Calculated properties

| formula | space group | system | method | remark | mean atomic volume [Å³ per atom] | expt. |
|---|---|---|---|---|---|---|
| CrV2ScN | P4/mmm | - | PET-OMat-S (machine-learned potential) | - | 12.8 | - |
| Cu₃O | P-31m | at 12 GPa | SevenNet-l3i5 (machine-learned potential) | doubtful: it relaxed to a cell whose proportions differ from the given one's by over 8% | 10.2 | - |
| Hf₂TaW₂N₅ | P3m1 | - | MACE-MPA-0 (machine-learned potential) | - | 10.9 | - |
| SrPdSb | P-6m2 | +1% axial strain in the [1-100] direction | PBEsol | - | 26.2 | - |
| BaCa₃Zn₄Ge₄ | C2/m | -0.8% axial strain in the [001] direction | PET-OMAD-S (machine-learned potential) | - | 22.3 | - |
| InAlBP₃ | Cm | - | r²SCAN | - | 18.7 | - |
| 2H-BaNiO3 | P63/mmc | - | r²SCAN | - | 13.2 | volume = 13.20 Å³/atom (diffraction) |
| LaY₃Ag₂ | P4/mmm | - | AM05 | - | 26.5 | - |
| Ti₃Ir₂CuGaAl₂ | Amm2 | - | r²SCAN | - | 14.8 | - |
| MnNbVO₆ | P1 | - | HSE06 | - | 14.5 | - |
| Hf2V3Co | R-3m | +1% uniaxial strain along [11-20] | HSE06 | - | 15.4 | - |
| CuInSiS4 | I-4 | +1% biaxial strain in the (001) plane | r2SCAN+D4 | - | 21.6 | - |
| Cs2Te5 | C2/m | - | PBEsol | - | 40.2 | - |
| TaNbPd₁₀ | C2/m | - | HSE06 | - | 15.1 | - |
| GaAlSb₂ | P3m1 | - | HSE06 | - | 29.2 | - |
| MgCuP | F-43m | - | r²SCAN | - | 16.2 | - |
| GeCu₂O₄ | Fddd | (110)-plane biaxial strain: +1% | PBEsol | doubtful: it relaxed to a cell whose proportions differ from the given one's by over 8% | 11.1 | - |
| TiRh₄ | I4/mmm | - | PBEsol | - | 13.8 | - |
| CrPt₅ | P4/mmm | - | HSE06 | - | 15.0 | - |
| TiTa₂Nb₃N₆ | P3m1 | - | OFR2 | - | 10.6 | - |
| chromium diarsenide (CrAs₂) | P-6m2 | - | LDA | - | 16.3 | - |
| MAX-phase Zr₂InN | - | (0001)-plane biaxial strain: -1.5% | r²SCAN | - | 17.2 | - |
| Ta₄Pd₃Pt₃ | Cmmm | - | r2SCAN+SOC | - | 15.9 | - |
| TiNiGe | Pnma | (001)-plane biaxial strain: -0.75% | r2SCAN+rVV10 | - | 13.5 | - |